DFT results

PET-MAD-S 1.6+D3(BJ) (machine-learned potential) predicts that SiSSe [Cmmm] (at 4 GPa) has a mean κ_lat (T = 300 K) of 12.38 W m-1 K-1 and a directionally averaged lattice thermal conductivity at 300 K without isotope scattering of 13.18 W m-1 K-1.
PET-MAD-S 1.6 (machine-learned potential) gives tetragonal B2PAs [#115] (under 12 GPa) a mean κ_lat (T = 300 K) of 508.6 W m-1 K-1, a lattice thermal conductivity κ⊥ (normal to c) at 300 K of 548.9 W m-1 K-1, a c-axis phonon thermal conductivity κph at T = 300 K of 427.8 W m-1 K-1 and a directionally averaged lattice thermal conductivity at 300 K without isotope scattering of 551.9 W m-1 K-1.
r2SCAN gives GaP a mean κ_lat (T = 300 K) of 103.0 W m-1 K-1 and a directionally averaged lattice thermal conductivity at 300 K without isotope scattering of 114.4 W m-1 K-1. In the lab, GaP (F-43m) shows a thermal conductivity of 77 W/(m K) (zincblende, 298 K).
r2SCAN gives tetragonal PbAg2BeS4 [#82] (remark: doubtful) a mean κ_lat (T = 300 K) of 1.015 W m-1 K-1, a c-axis phonon thermal conductivity κph at T = 300 K of 0.864 W m-1 K-1 and a directionally averaged lattice thermal conductivity at 300 K without isotope scattering of 1.018 W m-1 K-1.
PET-OMAD-S+D3(BJ) (machine-learned potential) gives cubic Li3P [#223] a mean κ_lat (T = 300 K) of 22.70 W m-1 K-1 and a directionally averaged lattice thermal conductivity at 300 K without isotope scattering of 24.89 W m-1 K-1.
PET-OMAD-S (machine-learned potential) gives orthorhombic TiSiO4 [#65] (under 10 GPa) a mean κ_lat (T = 300 K) of 36.32 W m-1 K-1 and a directionally averaged lattice thermal conductivity at 300 K without isotope scattering of 36.77 W m-1 K-1.
PET-OMAD-S (machine-learned potential) gives cubic ordered Mg0.75Zn0.25O [#215] (under 16 GPa) a mean κ_lat (T = 300 K) of 31.46 W m-1 K-1 and a directionally averaged lattice thermal conductivity at 300 K without isotope scattering of 33.67 W m-1 K-1.
PET-OMat-S (machine-learned potential) gives cubic SrF2 [#225] (initial structure: Pnma) (remark: doubtful: a label or description may not fit the structure that was computed) a mean κ_lat (T = 300 K) of 6.351 W m-1 K-1 and a directionally averaged lattice thermal conductivity at 300 K without isotope scattering of 6.358 W m-1 K-1. In experiments on SrF2 (Fm-3m), the thermal conductivity is 9.3 W/(m K) (300 K).
r2SCAN gives zinc-blende SnC [F-43m] a mean κ_lat (T = 300 K) of 158.6 W m-1 K-1 and a directionally averaged lattice thermal conductivity at 300 K without isotope scattering of 346.6 W m-1 K-1.
r2SCAN predicts that tetragonal Zn4BeSe5 [#82] (remark: doubtful) has a mean κ_lat (T = 300 K) of 13.66 W m-1 K-1, a c-axis phonon thermal conductivity κph at T = 300 K of 13.65 W m-1 K-1 and a directionally averaged lattice thermal conductivity at 300 K without isotope scattering of 14.37 W m-1 K-1.
PET-OMAD-S (machine-learned potential) predicts that α-SnS [#62] (remark: doubtful: it relaxed to a cell whose proportions differ from the given one's by over 8%) has a mean κ_lat (T = 300 K) of 1.799 W m-1 K-1 and a directionally averaged lattice thermal conductivity at 300 K without isotope scattering of 1.817 W m-1 K-1. Experimentally, SnS (Pnma) has a thermal conductivity of 2.42 W/(m K) (single crystal, 300 K, light flash and DSC).
PBEsol predicts that GaSb ((001) plane strained biaxially by +2%) has a mean κ_lat (T = 300 K) of 29.06 W m-1 K-1, a lattice thermal conductivity κ⊥ (normal to c) at 300 K of 29.32 W m-1 K-1, a c-axis phonon thermal conductivity κph at T = 300 K of 28.53 W m-1 K-1 and a directionally averaged lattice thermal conductivity at 300 K without isotope scattering of 29.75 W m-1 K-1. In experiments on unstrained GaSb (cubic, F-43m), the thermal conductivity is 0.33 W/(cm K) (300 K) and the thermal conductivity is 0.35 W/(cm K) (298 K). In experiments on unstrained GaSb (zincblende, F-43m), the thermal conductivity is 33 W/(m K) (298 K).
r2SCAN predicts that tetragonal Tl2AsBi [#122] (remark: doubtful; metallic, and in good metals electrons carry most of the heat; the lattice part leaves out scattering by electrons, so may be too high) has a mean κ_lat (T = 300 K) of 0.684 W m-1 K-1, a lattice thermal conductivity κ⊥ (normal to c) at 300 K of 0.745 W m-1 K-1 and a directionally averaged lattice thermal conductivity at 300 K without isotope scattering of 0.684 W m-1 K-1.
r2SCAN predicts that Li2GaAlO4 [I-4] has a mean κ_lat (T = 300 K) of 23.09 W m-1 K-1, a lattice thermal conductivity κ⊥ (normal to c) at 300 K of 19.78 W m-1 K-1, a c-axis phonon thermal conductivity κph at T = 300 K of 29.70 W m-1 K-1 and a directionally averaged lattice thermal conductivity at 300 K without isotope scattering of 23.60 W m-1 K-1.
PET-OMat-S (machine-learned potential) predicts that trigonal ZnCdMg4O6 [#164] (uniaxial strain ε = -2.4% along [0001]) has a mean κ_lat (T = 300 K) of 7.753 W m-1 K-1, a lattice thermal conductivity κ⊥ (normal to c) at 300 K of 8.453 W m-1 K-1, a c-axis phonon thermal conductivity κph at T = 300 K of 6.354 W m-1 K-1 and a directionally averaged lattice thermal conductivity at 300 K without isotope scattering of 7.935 W m-1 K-1.
PET-OMat-S (machine-learned potential) gives orthorhombic Li2CsSb [#59] (remark: doubtful) a mean κ_lat (T = 300 K) of 0.635 W m-1 K-1 and a directionally averaged lattice thermal conductivity at 300 K without isotope scattering of 0.646 W m-1 K-1.
PET-MAD-S 1.6+D3(BJ) (machine-learned potential) gives cubic ordered Al0.25In0.75Sb [#215] a mean κ_lat (T = 300 K) of 11.53 W m-1 K-1 and a directionally averaged lattice thermal conductivity at 300 K without isotope scattering of 11.59 W m-1 K-1.
PET-MAD-S 1.6 (machine-learned potential) gives orthorhombic ZnTe [#62] (remark: doubtful: it relaxed to a cell whose proportions differ from the given one's by over 8%) a mean κ_lat (T = 300 K) of 2.437 W m-1 K-1 and a directionally averaged lattice thermal conductivity at 300 K without isotope scattering of 2.462 W m-1 K-1. Measurements on ZnTe (F-43m) find a thermal conductivity of 0.18 W/(cm K) (300 K, lattice part).
PET-OMat-S (machine-learned potential) gives rhombohedral ordered In0.75Ga0.25P [#160] a mean κ_lat (T = 300 K) of 33.74 W m-1 K-1, a lattice thermal conductivity κ⊥ (normal to c) at 300 K of 34.46 W m-1 K-1, a c-axis phonon thermal conductivity κph at T = 300 K of 32.30 W m-1 K-1 and a directionally averaged lattice thermal conductivity at 300 K without isotope scattering of 34.13 W m-1 K-1.
r2SCAN predicts that GaAlN2 [R-3m] (remark: doubtful) has a mean κ_lat (T = 300 K) of 20.40 W m-1 K-1, a lattice thermal conductivity κ⊥ (normal to c) at 300 K of 20.12 W m-1 K-1, a c-axis phonon thermal conductivity κph at T = 300 K of 20.95 W m-1 K-1 and a directionally averaged lattice thermal conductivity at 300 K without isotope scattering of 20.56 W m-1 K-1.
PBEsol gives tetragonal SnTiO4 [#119] (remark: doubtful: two programs disagree under PBEsol) a mean κ_lat (T = 300 K) of 8.322 W m-1 K-1, a lattice thermal conductivity κ⊥ (normal to c) at 300 K of 10.16 W m-1 K-1, a c-axis phonon thermal conductivity κph at T = 300 K of 4.650 W m-1 K-1 and a directionally averaged lattice thermal conductivity at 300 K without isotope scattering of 8.372 W m-1 K-1.
PET-MAD-S 1.6 (machine-learned potential) gives Zn3TeO2 [Cmc21] a mean κ_lat (T = 300 K) of 3.214 W m-1 K-1 and a directionally averaged lattice thermal conductivity at 300 K without isotope scattering of 3.275 W m-1 K-1.
PET-OMat-S (machine-learned potential) predicts that wurtzite BeSe [P63mc] (+4.5% shear strain between [1-100] and [11-20]) has a mean κ_lat (T = 300 K) of 77.06 W m-1 K-1, a lattice thermal conductivity κ⊥ (normal to c) at 300 K of 78.00 W m-1 K-1, a c-axis phonon thermal conductivity κph at T = 300 K of 75.19 W m-1 K-1 and a directionally averaged lattice thermal conductivity at 300 K without isotope scattering of 170.1 W m-1 K-1.
PBEsol predicts that tetragonal ordered Cd0.5Hg0.5S [#115] (4:4 superlattice) has a mean κ_lat (T = 300 K) of 1.694 W m-1 K-1, a lattice thermal conductivity κ⊥ (normal to c) at 300 K of 1.898 W m-1 K-1, a c-axis phonon thermal conductivity κph at T = 300 K of 1.285 W m-1 K-1 and a directionally averaged lattice thermal conductivity at 300 K without isotope scattering of 1.721 W m-1 K-1.